Simulation summary

monoclinic ordered NbAs0.25P0.75 (C2), +2.4% biaxial strain in (001), no Poisson relaxation by DFT-r2SCAN => mean nearest-neighbour (NN) spacing 2.568 Å, shortest Nb nearest-neighbour distance 2.554 Å, longest Nb bond length in the first coordination shell 2.643 Å
trigonal ordered Ga0.5Al0.5N (P3m1), -1% [11-20] uniaxial strain by DFT-PBEsol => min. optical phonon freq. at Γ (imag. as negative) 178.7 cm⁻¹, mean clamped-ion dielectric constant 5.114, direction-averaged n(0) 2.261 [lab value: Ga0.5Al0.5N (alloy, P63mc): electronic permittivity 4.4 (film, in the basal plane, infrared ellipsometry)]
trigonal molybdenum tantalum titanium selenide Mo2Ta2TiSe10 (P3m1) by vdW-DF-cx => volume 21.1 Å³/atom
tetragonal lead tin titanium oxide Pb2SnTiO6 (P4/mmm) by DFT-r2SCAN => computed minimum vertical band gap 2.819 eV